* TiTaSi$_{4}$ (F222, no. 22), vanadium substitutional on Ti, 1 out of 6: r2SCAN energy of substitution 0.67 eV
* SbAs$_{4}$P$_{3}$ (R3m, no. 160): SCAN (remark: doubtful: it includes the strain energy of another functional's geometry) mixing enthalpy with respect to R3m AsP and R3m SbAs 54.85 meV/atom
* ordered PtCuTe$_{0.5}$S$_{1.5}$ (I4/mmm, no. 139): PBE (remark: doubtful: it includes the strain energy of another functional's geometry) mixing enthalpy with respect to P4/mmm PtCuTe$_{2}$ and P4/mmm PtCuS$_{2}$ 66.59 meV/atom
* LaRhGe$_{3}$ (I4mm, no. 107): r2SCAN cell parameter a 4.437 Å, unit-cell parameter c 10.08 Å, mass per unit volume 7.697 g/cm3, average nearest-neighbour interatomic distance 2.590 Å, minimum interatomic distance 2.409 Å; vs expt.: a = 4.423 Å (single crystal, 300 K, single-crystal X-ray diffraction)
* ordered CdS$_{0.6}$Te$_{0.4}$ (I-4m2, no. 119): PBE average volume per atom 29.8 Å3/atom
* Ge2N2O (Cmc21), (010) surface, 11.7 Å film: MACE-MPA-0 (machine-learned potential) γ$_{surf}$ 1.44 J/m^2
* In$_{2}$AlSb$_{3}$ (P3m1, no. 156), (11-20) surface, 4.5 Å thick film: PBE electron affinity χ 3.58 eV
* Si$_{3}$GeSn$_{2}$ (P3m1, no. 156), (11-20) surface, 4.2-Å-thick slab passivated with hydrogen: PBE electron affinity χ 3.10 eV
* RbKBa6 (P-6m2), neutral Ba vacancy (site 2 of 2), 24-atom cell: r2SCAN+SOC DOS within ~0.4 eV of E$_{F}$ 1.583 states/eV per atom
* Al3GaAs4 (P-43m), neutral Al vacancy, 32-atom cell, from the pure elements: PBEsol E$_{form}$ 4.03 eV
* ordered Mg$_{0.5}$Cd$_{0.5}$Ag (Fm-3m, no. 225), (110) surface, 7.0 Å thick film: LDA γ$_{surf}$ 1.22 J/m^2
* SrPd$_{3}$O$_{4}$ (Pm-3n, no. 223), N$_{\mathrm{O}}$, 1 out of 16: r2SCAN energy of substitution 3.22 eV
* zirconium(IV) oxide (Pca2$_{1}$, no. 29), (010) surface, 5.1 Å thick film: PBE calculated minimum direct band gap 3.336 eV; vs expt.: bulk ZrO2 (monoclinic, P21/c): smallest direct gap = 5.3 eV (electron energy loss spectroscopy)
* SiGe (P3m1), (11-20) surface, 4.0 Å film, hydrogen-capped: PBE calculated minimum direct band gap 2.130 eV
* ordered AlTe$_{0.5}$Se$_{0.5}$ (R3m, no. 160), two-dimensional crystal, 3L: PBE+D3(BJ) average nearest-neighbour interatomic distance 2.549 Å, thickness t measured between outermost atomic centres 21.61 Å, average interlayer spacing 8.299 Å
* CoAl$_{4}$ (I4/m, no. 87), (001) surface, 7.5 Å thick film: optB88-vdW (remark: doubtful) DOS within ~0.2 eV of E$_{F}$ 0.467 states/eV per atom
* cubic BaSnO3 (Pm-3m): SevenNet-0 (machine-learned potential) isotropic shear modulus μ (Hill approximation) 81.42 GPa, E$_{VRH}$ 203.4 GPa, elastic stiffness constant C$_{11}$ 241.4 GPa, elastic stiffness constant C$_{12}$ 81.91 GPa, elastic stiffness constant C$_{44}$ 82.57 GPa, Hill-averaged Poisson ratio 0.249; vs expt.: shear modulus = 99.9 GPa (cubic, ceramic), Young's modulus = 244 GPa (ceramic, 298 K, 95% dense), Poisson's ratio = 0.22 (cubic, ceramic, 298 K, about 95% dense, derived from measured E and G)
* ordered BiSbSe$_{1.5}$Te$_{1.5}$ (Cm, no. 8), two-dimensional crystal, 3L: vdW-DF-C09 (remark: doubtful) electron affinity χ 5.29 eV
* TiMoN$_{2}$ (P-3m1, no. 164): BLYP (remark: doubtful: it includes the strain energy of another functional's geometry) ΔH$_{f}$ -0.86 eV per atom
* Hf$_{2}$Mo$_{2}$CN (Cmmm, no. 65): PET-OMat-S (machine-learned potential) average volume per atom 14.1 Å3/atom
* ordered In$_{0.5}$Ga$_{0.5}$Se$_{0.5}$Te$_{0.5}$ (R3m, no. 160), two-dimensional crystal, 1-layer-thick film: PBE+D3(BJ) ΔH$_{f}$ -0.28 eV per atom
* orthorhombic BaSi2 (Pnma), neutral Ba vacancy (9-fold site), 24-atom cell: PBE average outward relaxation of the first-neighbor shell around the defect 0.025 Å, greatest distance moved by any host atom 0.210 Å
* SrCu$_{2}$B$_{2}$O$_{6}$ (I4/mcm, no. 140): SCAN (remark: not the ground state) net magnetic moment μ 0.18 μB per atom
* Co$_{4}$Cu$_{5}$Si$_{3}$ (P-43m, no. 215): r2SCAN DOS within ~0.4 eV of E$_{F}$ 0.752 states/eV per atom
* CaAl$_{2}$Si$_{2}$ (P-3m1, no. 164), Ga$_{\mathrm{Si}}$, 25% Ga-doped: PBEsol DOS within ~0.4 eV of E$_{F}$ 0.227 states/eV per atom
* ordered Sc$_{0.5}$Al$_{0.5}$N (R-3m, no. 166), (10-10) surface, 3.5 Å thick film: RPBE (remark: doubtful: it includes the strain energy of another functional's geometry) γ$_{surf}$ 1.83 J/m^2
* SrCaPt2Cd (Imm2): SevenNet-0 (machine-learned potential) (remark: without LO-TO splitting) top zone-centre optical mode 161 1/cm
* gallium monoselenide (C2/m, no. 12), two-dimensional crystal, 1-layer-thick film: r2SCAN conduction-band effective mass 0.27 m_e
* SiGeO4 (Cmmm), (100) surface, 12.3 Å film: MACE-MPA-0 (machine-learned potential) γ$_{surf}$ 1.09 J/m^2
* ordered InAs$_{0.4}$Sb$_{0.6}$ (R3m, no. 160): PBEsol elastic stiffness constant C$_{44}$ 19.43 GPa, Hill-averaged Poisson ratio 0.302, Vickers hardness predicted by an empirical model 3.202 GPa, longitudinal wave velocity of the polycrystalline aggregate 3.643 km/s, shear sound speed (polycrystalline) 1.939 km/s, Debye temperature derived from elastic moduli 203.0 K
* ordered Si$_{0.25}$Ge$_{0.75}$ (Imm2, no. 44), (010) surface, 13.1-Å-thick slab passivated with hydrogen: HSE06 VBM depth below vacuum 4.66 eV
* Sn2SeTe (R-3m): LAK calculated electronic band gap 0.00 eV